{"compound": "trigonal ordered Na0.75Li0.25S", "space_group": "P-3m1", "system": "+2.4% (0001) biaxial strain, out-of-plane dimension fixed", "method": "vdW-DF-cx", "m_e* [m_0]": 0.82}
{"compound": "orthorhombic ZnGaInO4", "space_group": "Imma", "system": "initial structure: Imma, form 1", "experimental value": "ZnGaInO4 (R-3m): band gap 3.5 eV (single crystal)", "method": "DFT-PBEsol", "calculated minimum direct band gap [eV]": 1.595}
{"compound": "tetragonal ordered Hf0.5Ti0.5SiO4", "space_group": "I-4m2", "method": "LAK", "cell volume per atom [Å³ per atom]": 10.3}
{"compound": "cubic Al2Ti", "space_group": "Fm-3m", "experimental value": "Al2Ti (Cmmm): volume 16.09 Å³/atom (diffraction)", "method": "EAM (force field)", "cell volume per atom [Å³ per atom]": 21.3}
{"compound": "monoclinic ZrSi2N4", "space_group": "P2_1/m", "method": "GLLB-SC", "calculated minimum direct band gap [eV]": 3.743}
{"compound": "rock-salt ZrN", "space_group": "Fm-3m", "experimental value": "volume 11.99 Å³/atom (diffraction)", "method": "rSCAN", "cell volume per atom [Å³ per atom]": 12.0}
{"compound": "monoclinic V2Hf2CN3", "space_group": "C2/m", "system": "(100) in-plane biaxial strain of +3%", "method": "DFT-PBEsol", "N(E) within ~0.2 eV of E_F [states/eV per atom]": 0.567, "strain energy per atom [meV atom⁻¹]": 29.17, "average of the two in-plane principal stresses (tension taken as positive) [GPa]": 14.61}
{"compound": "hexagonal Al9Fe2Ba", "space_group": "P6/mmm", "system": "(0001) in-plane biaxial strain of -1.5%", "method": "DFT-PBE", "cell volume per atom [Å³ per atom]": 17.9}
{"compound": "Mo6CuPt", "space_group": "Pm-3", "method": "DFT-PBEsol", "N(E) within ~0.2 eV of E_F [states/eV per atom]": 0.839}
{"compound": "sphalerite-type CdTe", "system": "(111) in-plane biaxial strain of +2%", "experimental value": "unstrained CdTe (F-43m): highest zone-centre phonon 141 cm⁻¹ (Raman scattering)", "method": "DFT-r2SCAN", "remark": "without LO-TO splitting", "highest optical phonon frequency at Γ [cm⁻¹]": 133}
{"compound": "hexagonal CuLiS", "space_group": "P6_3/mmc", "method": "DFT-PBE", "remark": "doubtful", "static dielectric constant ε_0": 41.1}
{"compound": "L21 GaMnCo2", "system": "+4.5% [110] uniaxial strain", "experimental value": "unstrained GaMnCo2 (L2_1 full Heusler, Fm-3m): band gap 0 eV (metallic, no gap)", "method": "DFT (LDA)", "calculated band gap [eV]": 0.00}